DFT results

GGA-PBE predicts that a 2D form of MoTe2 (+1% biaxial strain in its plane) (remark: without LO-TO splitting) has a highest-frequency Γ mode without LO–TO splitting of 279 cm-1. GGA-PBEsol gives K3Cl2Br (space group I4/mmm, #139) (+1% uniaxial strain along [110]) (remark: without LO-TO splitting) a highest-frequency Γ mode without LO–TO splitting of 145 cm-1. CHGNet 0.3.0 (machine-learned potential) predicts that SnGeO4 (space group Cmmm, #65) (-2% biaxial strain in the (001) plane) (remark: without LO-TO splitting) has a highest-frequency Γ mode without LO–TO splitting of 734 cm-1. GGA-PBEsol gives BeNi (space group Pm-3m) (remark: without LO-TO splitting) a highest-frequency Γ mode without LO–TO splitting of 501 cm-1. r²SCAN predicts that Pb2SSe (space group R-3m, #166) (+1.5% biaxial strain in the (0001) plane) (remark: without LO-TO splitting) has a highest-frequency Γ mode without LO–TO splitting of 187 cm-1. GGA-PBEsol predicts that Ca2VN3 (space group C2/c, #15) (+2.25% biaxial strain in the (001) plane) (remark: without LO-TO splitting) has a highest-frequency Γ mode without LO–TO splitting of 914 cm-1. MACE-MPA-0 (machine-learned potential) gives Sr2ZrSnS6 (space group P-3m1) (remark: without LO-TO splitting) a highest-frequency Γ mode without LO–TO splitting of 353 cm-1. PET-OMAD-S (machine-learned potential) predicts that CaHfAu8Sb4 (space group C2/m, #12) (remark: without LO-TO splitting) has a highest-frequency Γ mode without LO–TO splitting of 190 cm-1. GGA-PBE predicts that LiI (space group Fm-3m) (at 1 GPa) (remark: without LO-TO splitting) has a highest-frequency Γ mode without LO–TO splitting of 150 cm-1. In the lab, LiI (Fm-3m) shows a highest zone-centre phonon of 144 cm⁻¹ (film, far-infrared transmission). PET-OMat-S (machine-learned potential) predicts that Mn3Co5 (space group Im-3m, #229) (remark: without LO-TO splitting) has a highest-frequency Γ mode without LO–TO splitting of 300 cm-1. r²SCAN predicts that TiNbRu2 (space group Fm-3m, #225) (at 15 GPa) (remark: without LO-TO splitting) has a highest-frequency Γ mode without LO–TO splitting of 240 cm-1. GGA-PBEsol predicts that SrPb3 (space group Pm-3m, #221) (remark: without LO-TO splitting) has a highest-frequency Γ mode without LO–TO splitting of 125 cm-1. PBEsol+SOC predicts that CsCl-type LaHg (space group Pm-3m) (remark: without LO-TO splitting) has a highest-frequency Γ mode without LO–TO splitting of 79 cm-1. GGA-PBEsol gives rocksalt CeO (-0.5% biaxial strain in the (111) plane) (remark: without LO-TO splitting) a highest-frequency Γ mode without LO–TO splitting of 381 cm-1. MACE-MPA-0 (machine-learned potential) gives ScGa2AlO6 (space group R3, #146) (remark: without LO-TO splitting) a highest-frequency Γ mode without LO–TO splitting of 656 cm-1. PW91 predicts that TiSiO4 (space group Cmmm, #65) (remark: without LO-TO splitting) has a highest-frequency Γ mode without LO–TO splitting of 829 cm-1.